Computed values

indium(III) antimonide by PET-OMat, harmonic, on a structure that the potential relaxed and DFT didn't (remark: without LO-TO splitting) -> highest-frequency Γ mode without LO–TO splitting 161 cm⁻¹; vs expt.: highest zone-centre phonon 179.6 cm⁻¹ (zincblende, 300 K, polarized micro-Raman)
Na3Li(SO4)2·6H2O (R3c) by revPBE -> B_0 22 GPa
O21 Se6 Sr4 V2 (Fdd2) by r2SCAN -> a-axis length 12.150 Å, cell parameter along the b axis 25.342 Å, c-axis lattice parameter 12.896 Å; vs expt.: a = 12.158, b = 25.161 Å (single crystal, 296 K, single-crystal X-ray diffraction, on the paper's own axes)
Cl1 In1 S4 Sb2 (C2/m) by r²SCAN0 -> formation energy per atom -0.59 eV atom⁻¹
Er1 Pd1 Sb1 (F-43m) by PBE+D3 -> G (polycrystalline average) 49.3 GPa, orientation-averaged Young's modulus 127 GPa, ν (polycrystalline) 0.290, C11 160 GPa, C12 71.3 GPa, C13 71.3 GPa; vs expt.: Young's modulus 123 GPa (half-Heusler, polycrystal, PEM)
hexagonal yttrium indium oxide (P63cm) by PBE -> a-axis length 6.345 Å, c-axis lattice parameter 12.361 Å; vs expt.: a = 6.273, c = 12.256 Å (powder X-ray diffraction)
yellow indium(I) chloride by revTPSS -> formation energy per atom -0.77 eV atom⁻¹; vs expt.: formation enthalpy -186.2 kJ/mol (298.15 K)
Er-211 (Er211) by B3LYP (remark: in its own antiferromagnetic order; 4f moments left out) -> net spin moment 0.00 μ_B/atom
RuSe2 (Pa-3) by r²SCAN0 -> formation energy per atom -0.76 eV atom⁻¹; vs expt.: formation enthalpy -170.55 kJ/mol
CdCl2 (R-3m) by r²SCAN0 -> theoretical band-gap energy 6.18 eV; vs expt.: band gap 6.4 eV (single crystal, near-normal-incidence reflectance)
chromium tetraphosphide (C2/c) by rev-vdW-DF2 -> longitudinal acoustic velocity (v_L) 8.24 km s⁻¹, transverse speed of sound 5.12 km s⁻¹, characteristic Debye temperature Θ 673 K
Cd1 Na2 S4 Sn1 (C2) by revPBE+D3 (remark: it relaxed far from the starting structure) -> V/N 21.3 Å³ per atom
P2 S6 Sn1 (R3) by OFR2 -> a-axis length 6.027 Å, c-axis lattice parameter 19.792 Å; vs expt.: a = 5.999, c = 19.424 Å (layered rhombohedral R3, hexagonal setting)
A15 V3Ir by BEEF-vdW -> formation energy per atom -0.47 eV atom⁻¹
trigonal magnesium antimonide by r2SCAN -> theoretical min. direct gap 1.78 eV
W (Im-3m) by vdW-DF-cx -> a-axis length 3.156 Å; vs expt.: a = 3.16 Å (bcc, 298 K)